Simulation summary

Calculations on SrB₂S₄ (space group Cccm, #66) with r2SCAN meta-GGA yield a volume of 19.6 Å³ per atom. As measured, SrB2S4 (R-3) has a volume of 21.93 Å³/atom (diffraction).

Calculations on double perovskite lanthanum nickel manganite (space group P2₁/c, #14) with r2SCAN+U yield an electrons per atom (filled shells, La 5d) of 1.1, a band centre from the valence band top (filled shells, La 5d) of -3.10 eV, an electrons per atom (filled shells, La 4f) of 0.2, a band centre from the valence band top (filled shells, La 4f) of -2.15 eV, an electrons per atom (filled shells, Ni 3d) of 8.1 and a band centre from the valence band top (filled shells, Ni 3d) of -2.95 eV.

With r2SCAN+rVV10 shifted to the HSE06 gap, we obtain for C₂₀H₂₀CdN₂O₈ (space group P1̄, #2) a refractive index at long wavelengths of 1.77, an electronic permittivity of 3.13, a refractive index at 589 nm of 1.82, a birefringence at long wavelengths of 0.256, a birefringence at 589 nm of 0.296 and an onset of direct absorption at 1 per μm of 3.71 eV.

Calculations on NH₄Zr₂(PO₄)₃ (space group R3c, #161) with HSE06 hybrid DFT yield a calculated band gap of 6.31 eV.

With r2SCAN meta-GGA, we obtain for Ca₃P₂S₈ (space group P3̄m1, #164) a field gradient Vzz (P) of 0.023 ×10²¹ V/m² and a field gradient's asymmetry (P) of 0.00.

With r2SCAN meta-GGA, we obtain for TiVC (space group Pnma, #62) an absorption of a small sphere in water (400 to 700 nm) of 12 μm²/μm³ and an absorption of a small sphere in water (700 to 1350 nm) of 5.1 μm²/μm³.

With r2SCAN+rVV10 shifted to the HSE06 gap, we obtain for NpBrClF (space group R3m) a refractive index at 589 nm (across c) of 1.92 and a refractive index at 589 nm (along c) of 1.87.

Calculations on Cr2RhIr (space group I4/mmm) with r2SCAN meta-GGA yield a formation energy of -0.20 eV per atom.